DFT results

1. HfZrN2 (Pmmn): GGA-PBEsol volume per atom 12 Å³ per atom
2. Mg2GeO4 (Fd-3m, #227): WC volume per atom 10 Å³ per atom [lab value: volume 10.01 Å³/atom (diffraction)]
3. Mg2Cd2ZnHgTe6 (C2), -1% biaxial strain in the (100) plane: r²SCAN volume per atom 33 Å³ per atom
4. GeBi2Se2Te2 (I-4m2, #119): r²SCAN volume per atom 31 Å³ per atom
5. BaCu2S3 (Cmcm): PET-OMat-S (machine-learned potential) volume per atom 21 Å³ per atom
6. VPd3Ni2SiGe2 (Pm, #6), biaxial ε∥ = -2.4%, (001) plane: SevenNet-0 (machine-learned potential) (remark: doubtful: it relaxed to a cell whose proportions differ from the given one's by over 8%) volume per atom 14 Å³ per atom
7. ordered HgBeS1.5Se0.5 (P3m1, #156): SevenNet-l3i5 (machine-learned potential) volume per atom 21 Å³ per atom
8. ordered CuInSe1.5S0.5 (C2, #5), ε_[010] = +0.8%, uniaxial: GGA-PBE volume per atom 24 Å³ per atom